First-principles data

crystal	symmetry	case	theory	remark	V/N [Å^3/atom]	observed
ZrSnSe4	P2/m	+3% biaxial strain in the (100) plane	LDA	-	25.0	-
ordered GaP0.5Sb0.5	#115	-	PET-OMat-S (machine-learned potential)	-	25.2	-
Al6As6GaSb	#44	-	GFN1-xTB (tight binding)	-	22.5	-
CoCuNi	#107	-	PBEsol	-	10.7	-
SSeZr	#156	-	optB88-vdW	-	24.3	-
GeO8Si2Sn	#143	-	PBE	-	18.7	-
GaAl6P7	R3m	+1% uniaxial strain along [1-100]	GFN1-xTB (tight binding)	-	21.7	-
2H-metallic silver	-	-2% biaxial strain parallel to (0001)	SCC-DFTB (tight binding)	-	19.0	unstrained Ag (P63/mmc): volume = 17.81 Å³/atom (diffraction)
ferberite (FeWO4)	P2/c	+2% uniaxial strain along [001]	PET-OMat-S (machine-learned potential)	-	11.9	unstrained FeWO4 (P2/c): volume = 11.31 Å³/atom (diffraction)
AlBN2	#156	-1.2% biaxial strain parallel to (0001)	PBE	-	8.2	-
AuBiO2	#99	-	optB88-vdW	-	15.9	-
LiNO3	R-3c	+1% uniaxial strain along [11-20]	PBEsol+D3(BJ)	-	9.3	-
Al5Ni2	#139	+2.4% [110] uniaxial strain	PBEsol	-	13.8	-
Y3AlO6	Cm	+1.2% biaxial strain in the (001) plane	PET-OMAD-S (machine-learned potential)	-	14.1	-
AlBi2O6Sc	#148	-	PBEsol	-	12.1	-
Ga6In2Se7Te	#156	-	PBE+D3(BJ)	-	26.3	-
B2Co3Lu	#191	-	PBE	-	10.6	volume = 10.77 Å³/atom (diffraction)
Cd3ZnSe4	P3m1	-2.25% biaxial strain in the (0001) plane	MACE-MPA-0 (machine-learned potential)	-	27.7	-
MgZn5O6	P3m1	-1% uniaxial strain along [1-100]	rigid-ion Morse (force field)	-	11.7	-
InNa3	#139	-	PET-OMat-S (machine-learned potential)	-	30.4	-
GaNi5Zn4	#83	-1.2% [001] uniaxial strain	r2SCAN	-	11.6	-
MgSnO3	R3c	at 5 GPa	AM05	-	11.1	-
Cd2PdIn	F-43m	-	r2SCAN	doubtful	19.3	-
BaCaOSe	P4/mmm	at 3 GPa	PBE	-	24.2	-
FeB-type NiY	-	-	PBEsol	-	19.3	volume = 20.34 Å³/atom (diffraction)
AsBaCaLuO6	#216	-	PBE	-	13.2	-
GeHf2O8Zr	#25	-	PET-OMat-S (machine-learned potential)	-	11.2	-
tantalum(III) nitride	#186	-	CHGNet 0.3.0 (machine-learned potential)	doubtful: it relaxed to a cell whose proportions differ from the given one's by over 8%	13.3	TaN (P6/mmm): volume = 11.31 Å³/atom (diffraction)
B4N3P	#187	-	PBE+D3(BJ)	-	10.6	-
LaN2OTa	#69	-	r2SCAN	-	13.2	-
zirconium oxide sulfide	#115	at p = 5 GPa	MACE-MPA-0 (machine-learned potential)	-	17.6	ZrOS (P213) at ambient pressure: volume = 15.40 Å³/atom (diffraction)
simple cubic elemental antimony	-	at p = 1.5 GPa	PBEsol	-	28.6	Sb (Pm-3m) at ambient pressure: volume = 31.55 Å³/atom (diffraction)